Computed values

Q: What does DFT-PBEsol give for monoclinic zinc tungsten oxide?
A: The theoretical Eg is 2.8 eV.

Q: What does DFT-PBE give for BiNbCu2O6 in R-3?
A: The theoretical Eg is 0.0 eV.

Experimentally, SrO (Fm-3m) has a band gap of 5.7 eV.
Task: estimate the DFT (LDA) result for SrO in P4/nmm.
Answer: theoretical Eg 3.0 eV

Q: What does SCAN give for Ga2NP in P3m1 (under biaxial strain of +2% in the (0001) plane, other dimensions fixed)?
A: The theoretical Eg is 0.0 eV.

Experimentally, unstrained SbAl (F-43m) has a band gap of 1.6 eV (300 K).
Q: What does DFT (r2SCAN) give for SbAl in I41/amd (keeping the TiAl lattice)?
A: The theoretical Eg is 0.0 eV.

Task: estimate the AM05 result for Mg3Cd2Zn3O8 in P3m1 (+3% uniaxial strain along [1-100]).
Answer: theoretical Eg 0.7 eV

Task: estimate the HSE06@PBE result for WZn6TeN8 in Pm (uniaxial strain ε = +2.4% along [001]).
Answer: theoretical Eg 2.5 eV

In experiments on Si (Ia-3), the band gap is 0.03 eV (far-infrared transmission).
Q: What does r2SCAN+rVV10 give for Si in Ia-3?
A: The theoretical Eg is 0.0 eV.

As measured, Mo2S3Se (alloy, P63/mmc) has an optical gap of 1.79 eV (1 layer, photoluminescence).
Task: estimate the TPSS result for Mo2S3Se in Imm2 (+3% biaxial strain in the (001) plane).
Answer: theoretical Eg 0.8 eV

Q: What does HSE06@PBE give for cubic strontium difluoride in Fm-3m?
A: The theoretical Eg is 9.1 eV.

Q: What does DFT (LDA) give for Al5V2 in P4/mbm?
A: The theoretical Eg is 0.0 eV.

Q: What does B3LYP give for TiSiO4 (titanium orthosilicate) in P21?
A: The theoretical Eg is 6.0 eV.

Task: estimate the HSE06@PBE result for Na3SbS4 (sodium tetrathioantimonate) in I-43m (shear strain of +2.25% between the [001] and [110] directions).
Answer: theoretical Eg 3.0 eV

Q: What does DFT (r2SCAN) give for RbAu4In6 in P-6m2?
A: The theoretical Eg is 0.0 eV.

Task: estimate the DFT (r2SCAN) result for ordered Hg0.25Mg0.75S0.5Se0.5 in P3m1 (under biaxial strain of -3% in the (11-20) plane, other dimensions fixed).
Answer: theoretical Eg 1.6 eV

Task: estimate the HSE06@PBE result for CsH2SbO4 in P21 (-0.75% isotropic strain within the (001) plane).
Answer: theoretical Eg 4.5 eV

Q: What does GW (G0W0 from PBE) give for ordered Ga0.5Al0.5Sb in P3m1?
A: The theoretical Eg is 0.8 eV.

Task: estimate the DFT-PBEsol result for Cr2Mo4CN5 in P3m1 (under biaxial strain of -3.6% in the (0001) plane, other dimensions fixed).
Answer: theoretical Eg 0.0 eV

Q: What does DFT (r2SCAN) give for ordered CdSn0.5Ge0.5O3 in R3 (keeping the Zn2SnGeO6 lattice)?
A: The theoretical Eg is 2.4 eV.

Q: What does DFT (LDA) give for HfZr2S6 in P-3m1 (+2.25% shear strain between [1-100] and [11-20])?
A: The theoretical Eg is 0.7 eV.

Task: estimate the PBE0 result for MgCdW2O8 in P2.
Answer: theoretical Eg 5.3 eV

Q: What does HSE06@PBE give for BAl5P6 in Cm?
A: The theoretical Eg is 1.8 eV.

Q: What does DFT (LDA) give for CsH2PO3Te in Cm?
A: The theoretical Eg is 2.5 eV.

Task: estimate the DFT-PBE result for AlCrO2Cl2 in Pmm2 (uniaxial strain ε = +1.5% along [010]).
Answer: theoretical Eg 1.2 eV